Calculated properties

EAM (force field) run on beta′-MgAg, (111) plane strained biaxially by +0.75% (remark: without LO-TO splitting) finished: highest phonon wavenumber at q = 0 (without LO–TO splitting) = 240 1/cm
DFT-LDA run on tetragonal Sb2Sr2CaFe2O8 in I4/mmm finished: net spin moment = 0.36 Bohr magnetons per atom
DFT-LDA run on L12 AuAg3 in Pm-3m, fixed MgAg3 cell (remark: doubtful) finished: mean carrier speed at the Fermi energy = 11.18 10⁵ m/s
GGA-PBEsol run on tetragonal MgTa2O6 in P4_2/mnm, P = 12 GPa (remark: without LO-TO splitting) finished: highest phonon wavenumber at q = 0 (without LO–TO splitting) = 930 1/cm
GGA-PBE run on tetragonal Ru4Fe2AlB2 in P4/mmm finished: lattice parameter a = 8.447 Å, c = 2.937 Å
WC run on rhombohedral Hg2Zn5S6Se in R3m, (0001) plane strained biaxially by -2.25% finished: average volume per atom = 21.0 Å³ per atom
GGA-PBEsol run on tetragonal MgZnO2 in P4/mmm, under uniaxial strain of -4.5% in the [100] direction, other dimensions fixed finished: calculated minimum direct energy gap = 3.010 eV; vs experiment: MgZnO2 (alloy, P63mc): band gap 4.5 eV (film)
GGA-PBEsol run on 3C-Ag finished: lattice parameter a = 4.053 Å, volumetric mass density = 10.77 g cm⁻³, average nearest-neighbor distance = 2.866 Å, shortest Ag nearest-neighbour distance = 2.866 Å, largest Ag–ligand distance in the first coordination shell = 2.866 Å; vs experiment: a = 4.09 Å (fcc, 300 K, derived from recommended density), density 10.5 g/cm³ (cubic close-packed)